Within BLYP, bismuth zinc oxyborate (Bi2ZnB2O7) (Pba2) is found to have a shear modulus of a randomly oriented polycrystal of 43.2 GPa, an aggregate Young's modulus of 109 GPa, an aggregate Poisson's ratio of 0.267, an elastic stiffness c11 of 143 GPa, an elastic stiffness c12 of 43.2 GPa and an elastic stiffness c13 of 50.1 GPa. caesium tetrachlorocuprate (Cs2CuCl4) (Pnma) was studied in optB86b-vdW, where its shear modulus of a randomly oriented polycrystal equals 5.47 GPa, its aggregate Young's modulus equals 14.7 GPa, its aggregate Poisson's ratio equals 0.343, its elastic stiffness c11 equals 27.8 GPa, its elastic stiffness c12 equals 6.9 GPa and its elastic stiffness c13 equals 12.3 GPa. wurtzite beryllium monoxide was studied in BLYP, where its shear modulus of a randomly oriented polycrystal equals 157 GPa, its aggregate Young's modulus equals 375 GPa, its aggregate Poisson's ratio equals 0.193, its elastic stiffness c11 equals 427 GPa, its elastic stiffness c12 equals 108 GPa and its elastic stiffness c13 equals 76.5 GPa. In experiments on BeO (P63mc), the shear modulus is 167 GPa (wurtzite), the Young's modulus is 352 GPa (fibre, tensile modulus), the Poisson's ratio is 0.26 (ceramic), the C11 is 470 GPa (bromellite, 298 K), the C12 is 126.5 GPa (wurtzite, single crystal, 298 K, adiabatic) and the C13 is 88.5 GPa (wurtzite, 298 K, ultrasonic). Within OFR2, zinc-blende ZnTe is found to have a shear modulus of a randomly oriented polycrystal of 24.6 GPa, an aggregate Young's modulus of 63.3 GPa, an aggregate Poisson's ratio of 0.284, an elastic stiffness c11 of 70.0 GPa, an elastic stiffness c12 of 38.2 GPa and an elastic stiffness c13 of 38.2 GPa. When it is measured, the shear modulus is 23.5 GPa, the Young's modulus is 61.3 GPa (bulk sample, nanoindentation), the Poisson's ratio is 0.3 (isotropic average of measured elastic constants), the C11 is 72.2 GPa (cubic) and the C12 is 40.7 GPa (300 K). rock-salt europium monoselenide (Fm-3m) was studied in HSE06 hybrid DFT, where its shear modulus of a randomly oriented polycrystal equals 30.6 GPa, its aggregate Young's modulus equals 74.4 GPa, its aggregate Poisson's ratio equals 0.215, its elastic stiffness c11 equals 105 GPa, its elastic stiffness c12 equals 12.7 GPa and its elastic stiffness c13 equals 12.7 GPa. In the lab, it shows a C11 of 116 GPa (cubic, 77 K) and a C12 of 12 GPa (cubic, 77 K). half-Heusler titanium nickel stannide was studied in BLYP, where its shear modulus of a randomly oriented polycrystal equals 58.9 GPa, its aggregate Young's modulus equals 150 GPa, its aggregate Poisson's ratio equals 0.272, its elastic stiffness c11 equals 190 GPa, its elastic stiffness c12 equals 69.6 GPa and its elastic stiffness c13 equals 69.6 GPa. In experiments on it, the shear modulus is 67.5 GPa (half-Heusler, isotropic polycrystal, printed as c44, RUS), the Young's modulus is 171.6 GPa (half-Heusler, polycrystal, RUS) and the Poisson's ratio is 0.271 (half-Heusler, polycrystal, hot-pressed). tistarite (dititanium trioxide) was studied in vdW-DF2, where its shear modulus of a randomly oriented polycrystal equals 83.5 GPa, its aggregate Young's modulus equals 220 GPa, its aggregate Poisson's ratio equals 0.315, its elastic stiffness c11 equals 314 GPa, its elastic stiffness c12 equals 140 GPa and its elastic stiffness c13 equals 149 GPa. Experiment gives it a shear modulus of 94.5 GPa and a Poisson's ratio of 0.302 (α-Al2O3 type, 296 K, Hill average of single-crystal constants, ultrasonic pulse). Within AM05, tetraboron carbide (B4C) (Cm) is found to have a shear modulus of a randomly oriented polycrystal of 197 GPa, an aggregate Young's modulus of 465 GPa and an aggregate Poisson's ratio of 0.182. When B4C (R-3m) is measured, the shear modulus is 190 GPa (300 K), the Young's modulus is 441 GPa (ceramic, hot pressed) and the Poisson's ratio is 0.188 (ceramic, hot pressed, 0.8% voids). beryllium telluride (BeTe) (F-43m) was studied in B3LYP, where its shear modulus of a randomly oriented polycrystal equals 42.8 GPa, its aggregate Young's modulus equals 102 GPa, its aggregate Poisson's ratio equals 0.193, its elastic stiffness c11 equals 98.8 GPa, its elastic stiffness c12 equals 33.6 GPa and its elastic stiffness c13 equals 33.6 GPa. In the lab, BeTe (F-43m) shows a C11 of 89 GPa (film, Raman frequencies of folded acoustic phonons). Within vdW-DF3-opt2, rock-salt rubidium iodide is found to have a shear modulus of a randomly oriented polycrystal of 5.87 GPa, an aggregate Young's modulus of 15.2 GPa, an aggregate Poisson's ratio of 0.296, an elastic stiffness c11 of 33.1 GPa, an elastic stiffness c12 of 2.1 GPa and an elastic stiffness c13 of 2.1 GPa. As measured, it has a shear modulus of 4.9 GPa (polycrystal, 298 K), a Young's modulus of 13.04 GPa (NaCl structure, polycrystal, 298 K, Voigt-Reuss-Hill average of single-crystal constants, from single-crystal elastic constants), a Poisson's ratio of 0.303 (rock salt, 298 K, Hill average of measured single-crystal constants, ultrasonic pulse), a C11 of 25.83 GPa (NaCl structure, single crystal, 298 K, adiabatic, ultrasonic) and a C12 of 3.776 GPa (NaCl type, single crystal, 298 K, adiabatic). α-elemental tin was studied in vdW-DF3-opt2, where its shear modulus of a randomly oriented polycrystal equals 20.3 GPa, its aggregate Young's modulus equals 51.7 GPa, its aggregate Poisson's ratio equals 0.274, its elastic stiffness c11 equals 57.0 GPa, its elastic stiffness c12 equals 28.7 GPa and its elastic stiffness c13 equals 28.7 GPa. Experiment gives it a C11 of 69 GPa (semiconducting form) and a C12 of 29.3 GPa (semiconducting form). Experiment gives Sn (I41/amd) a Young's modulus of 49.9 GPa (cast) and a Poisson's ratio of 0.34 (298 K). Experiment gives Sn (β (tetragonal), I41/amd) a shear modulus of 20.6 GPa. Within DFT (PBEsol), cubanite (Fe2CuS3) (Pnma) (remark: it relaxed far from the starting structure) is found to have a shear modulus of a randomly oriented polycrystal of 30.0 GPa, an aggregate Young's modulus of 78.0 GPa, an aggregate Poisson's ratio of 0.300, an elastic stiffness c11 of 138 GPa, an elastic stiffness c12 of 25.2 GPa and an elastic stiffness c13 of 43.6 GPa. cubic perovskite strontium titanium trioxide was studied in r2SCAN+rVV10, where its shear modulus of a randomly oriented polycrystal equals 125 GPa, its aggregate Young's modulus equals 309 GPa, its aggregate Poisson's ratio equals 0.234, its elastic stiffness c11 equals 364 GPa, its elastic stiffness c12 equals 109 GPa and its elastic stiffness c13 equals 109 GPa. In the lab, SrTiO3 (Pm-3m) shows a shear modulus of 116.78 GPa (perovskite, cubic, 298 K, Hill average of single-crystal constants, ultrasonic pulse), a Young's modulus of 267 GPa, a Poisson's ratio of 0.24, a C11 of 311.6 GPa (cubic perovskite, single crystal, 295 K, resonant ultrasound spectroscopy) and a C12 of 105 GPa (cubic). Within r2SCAN+rVV10, LaRu4Sb12 (Im-3) is found to have a shear modulus of a randomly oriented polycrystal of 57.7 GPa, an aggregate Young's modulus of 147 GPa, an aggregate Poisson's ratio of 0.274, an elastic stiffness c11 of 216 GPa, an elastic stiffness c12 of 54.4 GPa and an elastic stiffness c13 of 54.4 GPa. Measurements on it find a C11 of 167.6 GPa (single crystal, 77 K, ultrasound). Within DFT (PBEsol), L12 Al3Li is found to have a shear modulus of a randomly oriented polycrystal of 45.5 GPa, an aggregate Young's modulus of 111 GPa, an aggregate Poisson's ratio of 0.224, an elastic stiffness c11 of 136 GPa, an elastic stiffness c12 of 32.9 GPa and an elastic stiffness c13 of 32.9 GPa. Within DFT (PBE), O3-lithium cobalt dioxide is found to have a shear modulus of a randomly oriented polycrystal of 83.0 GPa, an aggregate Young's modulus of 210 GPa, an aggregate Poisson's ratio of 0.262, an elastic stiffness c11 of 344 GPa, an elastic stiffness c12 of 101 GPa and an elastic stiffness c13 of 64.5 GPa. Measurements on LiCoO2 (R-3m) find a shear modulus of 80 GPa (pulse-echo ultrasound), a Young's modulus of 191 GPa (nanoindentation) and a Poisson's ratio of 0.24 (pulse-echo ultrasound). Within r2SCAN+rVV10, rutile titanium(IV) oxide is found to have a shear modulus of a randomly oriented polycrystal of 119 GPa, an aggregate Young's modulus of 305 GPa, an aggregate Poisson's ratio of 0.288, an elastic stiffness c11 of 294 GPa, an elastic stiffness c12 of 209 GPa and an elastic stiffness c13 of 169 GPa. In experiments on it, the shear modulus is 111.5 GPa (rutile, polycrystal, 298 K), the Young's modulus is 283 GPa (rutile, ceramic), the Poisson's ratio is 0.28 (296 K, purity 99.6%, sample density 4.01 g/cm3), the C11 is 266 GPa (rutile, single crystal), the C12 is 177.96 GPa (rutile, single crystal, 298 K) and the C13 is 146 GPa (rutile, 298 K). CdSb-type zinc monoantimonide was studied in MS2, where its shear modulus of a randomly oriented polycrystal equals 31.8 GPa, its aggregate Young's modulus equals 80.6 GPa, its aggregate Poisson's ratio equals 0.267, its elastic stiffness c11 equals 102 GPa, its elastic stiffness c12 equals 34.7 GPa and its elastic stiffness c13 equals 35.6 GPa. Experimentally, it has a shear modulus of 30.6 GPa (polycrystal, 295 K, from ultrasonic speeds and density), a Young's modulus of 80.6 GPa (single crystal, 300 K, Hill average of ultrasonic elastic constants) and a Poisson's ratio of 0.253 (single crystal, 300 K, Hill average of ultrasonic elastic constants). Within revPBE, HoVO4 (I41/amd) is found to have a shear modulus of a randomly oriented polycrystal of 48.7 GPa, an aggregate Young's modulus of 129 GPa, an aggregate Poisson's ratio of 0.322, an elastic stiffness c11 of 213 GPa, an elastic stiffness c12 of 41.3 GPa and an elastic stiffness c13 of 79.5 GPa. In experiments on it, the C11 is 246.4 GPa. Within r2SCANh, monazite-type cerous phosphate is found to have a shear modulus of a randomly oriented polycrystal of 56.6 GPa, an aggregate Young's modulus of 147 GPa, an aggregate Poisson's ratio of 0.298, an elastic stiffness c11 of 261 GPa, an elastic stiffness c12 of 75.4 GPa and an elastic stiffness c13 of 74.2 GPa. When it is measured, the shear modulus is 58 GPa (polycrystal) and the Young's modulus is 150 GPa (polycrystal). perovskite neodymium scandium oxide was studied in rev-vdW-DF2, where its shear modulus of a randomly oriented polycrystal equals 85.0 GPa, its aggregate Young's modulus equals 218 GPa, its aggregate Poisson's ratio equals 0.283, its elastic stiffness c11 equals 277 GPa, its elastic stiffness c12 equals 111 GPa and its elastic stiffness c13 equals 127 GPa. rutile cobaltous fluoride was studied in vdW-DF3-opt2, where its shear modulus of a randomly oriented polycrystal equals 34.3 GPa, its aggregate Young's modulus equals 93.3 GPa, its aggregate Poisson's ratio equals 0.361, its elastic stiffness c11 equals 125 GPa, its elastic stiffness c12 equals 103 GPa and its elastic stiffness c13 equals 91.7 GPa. As measured, CoF2 (P42/mnm) has a shear modulus of 37.71 GPa (rutile, 298 K, Hill average from single-crystal elastic constants, ultrasonic pulse) and a Poisson's ratio of 0.347 (rutile, 298 K, Hill average from single-crystal elastic constants, ultrasonic pulse). caesium thiocyanate (CsSCN) (Pnma) was studied in PBE+D3, where its shear modulus of a randomly oriented polycrystal equals 4.14 GPa, its aggregate Young's modulus equals 11.2 GPa, its aggregate Poisson's ratio equals 0.353, its elastic stiffness c11 equals 18.8 GPa, its elastic stiffness c12 equals 6.4 GPa and its elastic stiffness c13 equals 14.4 GPa. β-lithium metagallate was studied in optB86b-vdW, where its shear modulus of a randomly oriented polycrystal equals 46.7 GPa, its aggregate Young's modulus equals 120 GPa, its aggregate Poisson's ratio equals 0.281, its elastic stiffness c11 equals 169 GPa, its elastic stiffness c12 equals 70.7 GPa and its elastic stiffness c13 equals 53.6 GPa. Within RPBE, EuMnO3 (Pnma) is found to have a shear modulus of a randomly oriented polycrystal of 65.8 GPa, an aggregate Young's modulus of 172 GPa, an aggregate Poisson's ratio of 0.306, an elastic stiffness c11 of 206 GPa, an elastic stiffness c12 of 108 GPa and an elastic stiffness c13 of 96.3 GPa. C54-titanium disilicide was studied in r2SCAN+D4, where its shear modulus of a randomly oriented polycrystal equals 125 GPa, its aggregate Young's modulus equals 296 GPa, its aggregate Poisson's ratio equals 0.179, its elastic stiffness c11 equals 349 GPa, its elastic stiffness c12 equals 23.1 GPa and its elastic stiffness c13 equals 88.0 GPa. In the lab, it shows a shear modulus of 115 GPa, a Young's modulus of 255.6 GPa (orthorhombic) and a Poisson's ratio of 0.188 (single crystal, Hill average of Nakamura's measured elastic constants). Within r2SCAN+D3, tungsten tetraboride (WB4) (P63/mmc) is found to have a shear modulus of a randomly oriented polycrystal of 236 GPa, an aggregate Young's modulus of 565 GPa, an aggregate Poisson's ratio of 0.197, an elastic stiffness c11 of 594 GPa, an elastic stiffness c12 of 122 GPa and an elastic stiffness c13 of 102 GPa. Within HSE06+D3, rock-salt chromium(III) nitride is found to have a shear modulus of a randomly oriented polycrystal of 221 GPa, an aggregate Young's modulus of 530 GPa, an aggregate Poisson's ratio of 0.197, an elastic stiffness c11 of 691 GPa, an elastic stiffness c12 of 91.2 GPa and an elastic stiffness c13 of 91.2 GPa. In the lab, CrN (Fm-3m) shows a Young's modulus of 400 GPa (298 K). In the lab, CrN (Fm-3m) shows a Poisson's ratio of 0.22 (film) and a C11 of 540 GPa (film, X-ray diffraction strain analysis of a polycrystalline coating). zinc-blende indium monophosphide (F-43m) was studied in r2SCAN0, where its shear modulus of a randomly oriented polycrystal equals 37.7 GPa, its aggregate Young's modulus equals 96.9 GPa, its aggregate Poisson's ratio equals 0.284, its elastic stiffness c11 equals 108 GPa, its elastic stiffness c12 equals 58.4 GPa and its elastic stiffness c13 equals 58.4 GPa. As measured, it has a shear modulus of 34.3 GPa (isotropic average of measured elastic constants), a Young's modulus of 89 GPa, a Poisson's ratio of 0.292 (isotropic average of measured elastic constants), a C11 of 102.2 GPa (single crystal, 298 K) and a C12 of 57.6 GPa (cubic ZnS structure). LaRu4P12 (Im-3) was studied in PBE0, where its shear modulus of a randomly oriented polycrystal equals 113 GPa, its aggregate Young's modulus equals 283 GPa, its aggregate Poisson's ratio equals 0.247, its elastic stiffness c11 equals 327 GPa, its elastic stiffness c12 equals 116 GPa and its elastic stiffness c13 equals 116 GPa. Within HSE06+D3, body-centered cubic vanadium metal is found to have a shear modulus of a randomly oriented polycrystal of 27.8 GPa, an aggregate Young's modulus of 79.8 GPa, an aggregate Poisson's ratio of 0.435, an elastic stiffness c11 of 312 GPa, an elastic stiffness c12 of 152 GPa and an elastic stiffness c13 of 152 GPa. In experiments on it, the shear modulus is 46.8 GPa (ultrasonic), the Young's modulus is 134 GPa, the Poisson's ratio is 0.365 (bcc), the C11 is 228 GPa (cubic, single crystal, 293 K) and the C12 is 119 GPa (single crystal, 300 K). Within r2SCAN+rVV10, alpha-titanium is found to have a shear modulus of a randomly oriented polycrystal of 54.1 GPa, an aggregate Young's modulus of 141 GPa, an aggregate Poisson's ratio of 0.303, an elastic stiffness c11 of 193 GPa, an elastic stiffness c12 of 89.2 GPa and an elastic stiffness c13 of 77.7 GPa. When it is measured, the shear modulus is 43.8 GPa (293 K), the Young's modulus is 103 GPa, the Poisson's ratio is 0.33 (alpha, hcp, commercially pure), the C11 is 162.4 GPa (α, hexagonal close-packed, single crystal, 298 K, adiabatic), the C12 is 90 GPa (single crystal) and the C13 is 69 GPa (hcp, single crystal, 298 K).